Computed values

SevenNet-l3i5 (machine-learned potential) predicts that Rb3As5O9 [P31m] has an E_form of -1.44 eV per atom.
GGA-PBEsol predicts that GaInSb2 [P3m1] (ε = -3.6% along [11-20], all other strain components zero) has a ΔE vs. the undeformed cell of 11.82 meV/atom and a uniaxial stress σ (positive in tension) of -3.218 GPa.
In experiments on unstrained TaN (P-62m), the volume is 11.34 Å³/atom (diffraction). revTPSS predicts that TaN [P-62m] (-1% biaxial strain in the (0001) plane) has a volume per atom of 11.2 Å³ per atom.
GGA-PBE gives Ir5FeY3 [R-3] a unit-cell edge length a of 7.776 angstrom and a unit-cell parameter c of 18.86 angstrom.
HSE06@PBE predicts that BaSrF4 [P4/mmm] has a computed lowest direct bandgap of 8.634 eV.
SCAN predicts that GaTa2 [P6_3/mmc] has a D(E) averaged from about 0.2 eV below to about 0.2 eV above E_F of 0.680 states/eV per atom.
SevenNet-l3i5 (machine-learned potential) gives WReO6 [P4/mmm] (+3.6% shear strain between [001] and [100]) a ΔE vs. the undeformed cell of 3.246 meV/atom and a shear component of the stress tensor of 2.069 GPa.
GGA-PBEsol gives an atomically thin sheet of ZrHfSe4 (uniaxial strain ε_xx = -1.5%, x ∥ shortest lattice vector) a conduction band minimum below the vacuum level of 5.18 eV.
LAK predicts that SnHfS2Se2 [Pm] (remark: doubtful: it includes the strain energy of another functional's geometry) has an E_form of -0.97 eV per atom.
MACE-MPA-0 (machine-learned potential) gives scandium orthoaluminate [Pm-3m] an elastic-constant Debye temperature T_D of 853.4 K.
rigid-ion Morse (force field) predicts that cobaltous oxide [R3m] (under biaxial strain of -1% in the (0001) plane) (remark: doubtful) has a ΔE vs. the undeformed cell of 1.652 meV/atom and a ⟨σ_∥⟩ (tension positive) of -2.238 GPa.
GGA-PBE gives ZnMgO2 [R3m] (-1.2% uniaxial deformation along [11-20]) a ΔE vs. the undeformed cell of 0.728 meV/atom and a uniaxial stress σ (positive in tension) of -1.503 GPa.
MACE-MPA-0 (machine-learned potential) predicts that Cu2MoTi [P4mm] has an elastic tensor component C11 of 156.3 GPa, an elastic tensor component C12 of 164.4 GPa, an elastic tensor component C13 of 136.8 GPa, an elastic tensor component C33 of 285.8 GPa and an elastic tensor component C44 of 55.28 GPa.
r2SCAN+rVV10 predicts that ScPbPBr2 [P-6m2] (at 3 GPa) has a volume per atom of 31.9 Å³ per atom.
GGA-PBE predicts that YSc2AlN4 [R3m] (remark: without LO-TO splitting) has a highest optical phonon frequency at Γ of 652 cm-1.
mBJ+SOC predicts that Pb4SSeTe2 [Pmm2] (under biaxial strain of -1.6% in the (010) plane) (remark: doubtful: the gap is so narrow that the bands may be inverted) has a conduction-band effective mass of 0.07 mₑ.
PBEsol+U gives HfSnSi2O8 [Immm] a conduction-band effective mass of 0.34 mₑ.
r²SCAN gives Sn2BaPAs [P4mm] (at 6 GPa) a unit-cell edge length a of 4.966 angstrom, a unit-cell parameter c of 6.052 angstrom, a density of 5.348 g/cm3, a mean nearest-neighbour distance of 2.679 angstrom, a minimum distance from Ba to its nearest neighbors of 2.907 angstrom and a longest Ba bond length in the first coordination shell of 3.145 angstrom.
Experimentally, CoFe (ordered CsCl type, Pm-3m) has a saturation moment per atom of 2.5 μB (298 K, atomically ordered, approximate value). GGA-PBEsol gives CoFe [I41/amd] a magnetic moment of 1.99 Bohr magnetons per atom.
GGA-PBE gives Al2PAs [P-4m2] (+3% shear strain between [100] and [001]) a ΔE vs. the undeformed cell of 3.464 meV/atom and a shear component of the stress tensor of 1.671 GPa.
HSE predicts that Pb7Se6Te [C2/m] has a computed lowest direct bandgap of 0.760 eV.
r²SCAN gives YLaSb2 [P4/mmm] a density of 5.981 g/cm3, a mean nearest-neighbour distance of 3.195 angstrom, a unit-cell edge length a of 4.525 angstrom, a unit-cell parameter c of 6.389 angstrom and a ⟨d_NN⟩ (Sb site, 6-fold coordination) of 3.198 angstrom.
Measurements on SrSi2 (I41/amd) find a volume of 22.63 Å³/atom (diffraction). PET-MAD-S 1.6 (machine-learned potential) predicts that beta-SrSi2 [I41/amd] has a volume per atom of 23.0 Å³ per atom.
Measurements on SiC (P63mc) find a formation enthalpy of -66.6 kJ/mol, or -0.345 eV/atom (4H). GGA-PBE predicts that 4H-carborundum (initial space group P63mc, form 1) (remark: doubtful: it includes the strain energy of another functional's geometry) has an E_form of -0.25 eV per atom.